Computed values

Q: What does HSEsol give for the AgAlMg₂Se₄(100) surface in No. 121 (slab thickness = 11.9 Å)?
A: The calculated E_gap is 1.97 eV.

Task: estimate the HSE06 hybrid DFT result for Ba₂GaSe in No. 63.
Answer: calculated E_gap 0.00 eV

Task: estimate the HSE06 hybrid DFT result for the Ru₂Ta₃W(001) surface in No. 74 (slab thickness = 6.7 Å).
Answer: calculated E_gap 0.00 eV

Q: What does vdW-DF2 give for the FeRu₂Ta(110) surface in No. 225 (slab thickness = 8.6 Å)?
A: The calculated E_gap is 0.00 eV.

Q: What does DFT (PBEsol) give for Mg₂NiO₂S₂ in No. 65?
A: The calculated E_gap is 0.00 eV.

Task: estimate the HSE06 hybrid DFT result for the magnesium tin nitride(100) surface in No. 33 (slab thickness = 11.8 Å).
Answer: calculated E_gap 1.27 eV
In the lab, bulk MgSnN2 (alloy, Fm-3m) shows a band gap of 2.3 eV.

Q: What does HSE06 hybrid DFT give for the (11-20) surface of YScCS in P63mc (8.9 Å film)?
A: The calculated E_gap is 0.95 eV.

Task: estimate the DFT (PBEsol) result for a (110) surface slab of BaGaPd (thickness ≈ 10 Å, indices referred to the ordered cell, Sr substituted for the outermost Ba).
Answer: calculated E_gap 0.00 eV

Q: What does r2SCAN+rVV10 give for Si4Se3S in C2 (remark: doubtful: the gap is so narrow that the bands may be crossed or inverted)?
A: The calculated E_gap is 0.07 eV.

Q: What does HSE06 hybrid DFT give for the Pd₆YZn₅(010) surface in No. 65 (slab thickness = 6.2 Å)?
A: The calculated E_gap is 0.00 eV.

Q: What does HSEsol give for aluminium niobate in No. 15?
A: The calculated E_gap is 4.26 eV.

Q: What does HSE06 hybrid DFT give for As₄Hf₂Pd₄Zr in No. 121?
A: The calculated E_gap is 0.75 eV.